According to DFT-PBEsol, Hf2TiCN2 in I4mm has a lattice constant a of 3.155 Å, a lattice constant c of 13.31 Å, a density of 11.15 g/cm³, a mean distance to the nearest neighbour of 2.165 Å and a mean distance from Ti to its 6 nearest neighbours of 2.211 Å.

At the DFT (LDA) level, InAlAsSb in P3m1 shows a lattice constant a of 4.252 Å, a lattice constant c of 7.067 Å, a density of 5.080 g/cm³, a mean distance to the nearest neighbour of 2.585 Å and a shortest distance between two atoms of 2.545 Å.

At the rev-vdW-DF2 level, WMoSe2S2 in P-6m2 shows a lattice constant a of 3.232 Å and a lattice constant c of 12.74 Å.

Experiment gives PbTe (Fm-3m) a = 6.452 Å (300 K). According to DFT-PBE, rock salt lead telluride in Fm-3m has a lattice constant a of 6.560 Å.

According to DFT-PBEsol, niobium-site tantalum in NbSiC2 in P3m1 (1/9 substitution) has a lattice constant a of 3.195 Å, a lattice constant c of 5.500 Å, a mean distance from the doped site to its 4 nearest neighbours of 2.068 Å and a change in volume per atom of 0.017 %.

At the DFT-PBE level, nitrogen-site carbon (next to 1 Si) in zinc silicon nitride (ZnSiN2) in R3m (1/14 substitution) shows a lattice constant a of 3.082 Å, a lattice constant c of 15.80 Å, a mean distance from the doped site to its nearest neighbour of 1.740 Å and a change in volume per atom of 0.470 %.

At the DFT (r2SCAN) level, oxygen-site nitrogen in chromium borate (CrBO3) in R-3c (1/24 substitution) shows a lattice constant a of 4.592 Å, a lattice constant c of 14.24 Å, a mean distance from the doped site to its nearest neighbour of 1.466 Å and a change in volume per atom of -0.094 %.

When HfNCl (R-3m) is measured, a = 3.58, c = 27.71 Å (beta (SmSI-type), hexagonal setting, powder XRD). At the PBE+D3(BJ) level, hafnium nitride chloride (HfNCl) in R-3m shows a lattice constant a of 3.564 Å and a lattice constant c of 27.56 Å.